MoN6W5 (Imm2, #44), +3% biaxial strain in the (001) plane by r2SCAN → lattice constant a 2.940 Å, lattice constant b 17.94 Å, lattice constant c 4.926 Å, density 14.05 g/cm³, mean distance to the nearest neighbour 2.158 Å, shortest distance from Mo to its first shell of neighbours 2.283 Å
Al2BaO6Sn (R32, #155), at 7.5 GPa by PBEsol → lattice constant a 5.287 Å, lattice constant c 13.14 Å, density 6.361 g/cm³, mean distance to the nearest neighbour 1.978 Å, shortest distance from O to its first shell of neighbours 1.838 Å, longest distance from O to its first shell of neighbours 2.054 Å
BInP2 (R3m, #160) by PBEsol → elastic Debye temperature 399.0 K
Ga2InP2Sb (I-4m2, #119) by PBEsol → volume 24.5 Å³ per atom
InSe (I4/mcm, #140) by PET-OMAD-S (machine-learned potential) → volume 26.4 Å³ per atom
FeB-type SiTi by LAK (remark: doubtful: it includes the strain energy of another functional's geometry) → energy of formation -0.72 eV per atom [experiment: formation enthalpy = -145 kJ/mol, or -0.752 eV/atom (direct reaction calorimetry)]
ZrNiAl-type AlPdY, -3% biaxial strain in the (11-20) plane by PBE → calculated band gap 0.00 eV
Cd5SeTe4 (R3m, #160), -1.6% biaxial strain in the (0001) plane by MACE-MPA-0 (machine-learned potential) → energy relative to the unstrained cell 3.727 meV/atom, mean in-plane stress, positive in tension -1.073 GPa